[PET-MAD-S 1.6 (machine-learned potential)] SnPb3 in I-42d: atomic volume = 31.4 Å^3/atom
[mBEEF] Y2Ge2O7 in C2/m: atomic volume = 14.1 Å^3/atom; vs expt.: Y2Ge2O7 (P43212): volume 13.01 Å³/atom (295 K, diffraction)
[PET-OMAD-S (machine-learned potential)] ScAgTiS4 in Imma: atomic volume = 19.9 Å^3/atom
[PET-OMat-S (machine-learned potential)] SrCa2Ga9 in R-3m: atomic volume = 21.6 Å^3/atom
[r2SCAN] TaNb4Fe in C2/m: atomic volume = 17.0 Å^3/atom
[PBEsol] HfZrTi2Te6 in Pm: atomic volume = 25.2 Å^3/atom
[r2SCAN] RbBeF3 in P2_12_12_1: atomic volume = 16.2 Å^3/atom
[HSE06] Cu3O in P-31m: atomic volume = 11.0 Å^3/atom
[HSE06] Ti3Pd2PtIn3 in P-62m: atomic volume = 17.5 Å^3/atom
[PBEsol] Al3GaSb2As2 in Cmm2: atomic volume = 25.9 Å^3/atom
[PBEsol] Ti2ZnAl3 in Cmmm: atomic volume = 15.3 Å^3/atom
[SevenNet-0 (machine-learned potential)] wolframite-type GaNbO4: atomic volume = 11.0 Å^3/atom; vs expt.: GaNbO4 (C2): volume 12.59 Å³/atom (diffraction)